Simulation summary

Calculations on lithium niobite (LiNbO<sub>2</sub>) (-3% strain applied along the [1-100] axis) with hybrid DFT (HSE06) yield a lattice parameter a of 2.831 Å, a unit-cell edge length c of 10.45 Å, a density ρ of 5.924 g cm⁻³, an average nearest-neighbour interatomic distance of 2.064 Å, a shortest Nb–X distance (X in the first shell) of 2.091 Å and a maximum first-shell Nb–neighbour separation r<sub>max</sub> of 2.124 Å. In the lab, unstrained LiNbO2 (P63/mmc) shows a = 2.921, c = 10.459 Å (diffraction). With DFT (r2SCAN), we obtain for tetragonal zirconium sulfide Zr<sub>5</sub>S<sub>4</sub> in No. 87 (P = 10 GPa) a lattice parameter a of 9.861 Å, a unit-cell edge length c of 3.477 Å, a density ρ of 5.740 g cm⁻³, an average nearest-neighbour interatomic distance of 2.607 Å, a shortest S–X distance (X in the first shell) of 2.595 Å and a maximum first-shell S–neighbour separation r<sub>max</sub> of 2.706 Å. With DFT (PBEsol), we obtain for Fe2TlSe2 in I4/mmm a lattice parameter a of 3.611 Å, a unit-cell edge length c of 15.00 Å, a density ρ of 8.049 g cm⁻³ and an average nearest-neighbour interatomic distance of 2.611 Å. In the lab, it shows a = 3.89, c = 14 Å. With DFT (r2SCAN), we obtain for Ta5W3 in R32 a lattice parameter a of 7.375 Å, a unit-cell edge length c of 8.961 Å, a density ρ of 17.18 g cm⁻³, an average nearest-neighbour interatomic distance of 2.668 Å, a shortest W–X distance (X in the first shell) of 2.601 Å and a maximum first-shell W–neighbour separation r<sub>max</sub> of 3.285 Å. With DFT (r2SCAN), we obtain for hexagonal intermetallic Ni<sub>7</sub>Sn in No. 187 ((0001) biaxial strain, ε = -3.6%) a lattice parameter a of 4.910 Å, a unit-cell edge length c of 4.259 Å, a density ρ of 9.891 g cm⁻³, an average nearest-neighbour interatomic distance of 2.413 Å, a shortest Sn–X distance (X in the first shell) of 2.455 Å and a maximum first-shell Sn–neighbour separation r<sub>max</sub> of 2.590 Å. With DFT (r2SCAN), we obtain for tetragonal intermetallic Pd<sub>6</sub>NiGa in No. 123 a lattice parameter a of 5.454 Å, a unit-cell edge length c of 3.844 Å, a density ρ of 11.14 g cm⁻³ and an average nearest-neighbour interatomic distance of 2.718 Å. Calculations on tetragonal titanium molybdenum nitride TiMoN in No. 109 with DFT (r2SCAN) yield a lattice parameter a of 4.233 Å, a unit-cell edge length c of 8.042 Å, a density ρ of 7.273 g cm⁻³, an average nearest-neighbour interatomic distance of 2.068 Å, a shortest Ti–X distance (X in the first shell) of 2.059 Å and a maximum first-shell Ti–neighbour separation r<sub>max</sub> of 2.117 Å. With DFT (PBEsol), we obtain for tetragonal hafnium iron nickel silicide HfFeNiSi<sub>2</sub> in No. 119 a lattice parameter a of 3.699 Å, a unit-cell edge length c of 9.610 Å, a density ρ of 8.819 g cm⁻³ and an average nearest-neighbour interatomic distance of 2.357 Å. Calculations on InGa3N3Sb in Cm (-1.2% biaxial strain in the (001) plane) with DFT (r2SCAN) yield a lattice parameter a of 14.91 Å, a b-axis length of 3.369 Å, a unit-cell edge length c of 6.349 Å, a density ρ of 5.480 g cm⁻³, an average nearest-neighbour interatomic distance of 2.018 Å and a shortest In–X distance (X in the first shell) of 2.158 Å. With hybrid DFT (HSE06), we obtain for KCN in R3m (at 5 GPa) a lattice parameter a of 5.021 Å, a unit-cell edge length c of 6.868 Å, a density ρ of 2.163 g cm⁻³, an average nearest-neighbour interatomic distance of 1.703 Å, a shortest K–X distance (X in the first shell) of 2.772 Å and a maximum first-shell K–neighbour separation r<sub>max</sub> of 2.968 Å. When KCN (cubic, Fm-3m) at ambient pressure is measured, the density is 1.52 g/cm³. With DFT (r2SCAN), we obtain for orthorhombic-I zirconium dioxide ((001) biaxial strain, ε = -0.8%) a lattice parameter a of 5.061 Å, a b-axis length of 10.02 Å, a unit-cell edge length c of 5.302 Å, a density ρ of 6.089 g cm⁻³, an average nearest-neighbour interatomic distance of 2.079 Å and a shortest O–X distance (X in the first shell) of 2.044 Å. In experiments on ZrO2 (Pbca), a = 10.086, b = 5.261, c = 5.091 Å (powder, time-of-flight neutron diffraction, on the paper's own axes). In experiments on unstrained ZrO2 (phase not stated), the density is 6.1 g/cm³ (ceramic, approximate value). Calculations on tetragonal cesium copper phosphide CsCu<sub>2</sub>P in No. 141 with hybrid DFT (HSE06) yield a lattice parameter a of 7.638 Å, a unit-cell edge length c of 8.445 Å, a density ρ of 3.923 g cm⁻³, an average nearest-neighbour interatomic distance of 2.561 Å, a shortest Cu–X distance (X in the first shell) of 2.182 Å and a maximum first-shell Cu–neighbour separation r<sub>max</sub> of 2.182 Å. With DFT (r2SCAN), we obtain for monoclinic CuGeSiP<sub>3</sub> in No. 8 a lattice parameter a of 6.501 Å, a b-axis length of 11.21 Å, a unit-cell edge length c of 6.459 Å, a density ρ of 3.854 g cm⁻³, an average nearest-neighbour interatomic distance of 2.244 Å and a cell angle beta (conventional cell) of 109.6 degrees. With hybrid DFT (HSE06), we obtain for IrAuS4 in P2/m (+0.75% biaxial strain in the (001) plane) a lattice parameter a of 4.568 Å, a b-axis length of 3.577 Å, a unit-cell edge length c of 7.005 Å, a density ρ of 7.506 g cm⁻³, an average nearest-neighbour interatomic distance of 2.282 Å and a shortest Ir–X distance (X in the first shell) of 2.363 Å. Calculations on orthorhombic calcium orthostannate in No. 55 ((010) biaxial strain, ε = +3%) with hybrid DFT (HSE06) yield a lattice parameter a of 5.919 Å, a b-axis length of 9.484 Å, a unit-cell edge length c of 3.364 Å, a density ρ of 4.623 g cm⁻³, an average nearest-neighbour interatomic distance of 2.166 Å and a shortest O–X distance (X in the first shell) of 2.012 Å. Experimentally, Ca2SnO4 (Pbam) has a = 5.754, b = 9.702, c = 3.266 Å (diffraction, on the paper's own axes). With DFT (r2SCAN), we obtain for Cu3Au-type Pt<sub>3</sub>In a lattice parameter a of 4.019 Å, a density ρ of 17.91 g cm⁻³, an average nearest-neighbour interatomic distance of 2.842 Å, a shortest Pt–X distance (X in the first shell) of 2.842 Å and a maximum first-shell Pt–neighbour separation r<sub>max</sub> of 2.842 Å. In the lab, it shows a = 3.99 Å (Cu3Au type) and a density of 18.33 g/cm³ (yixunite).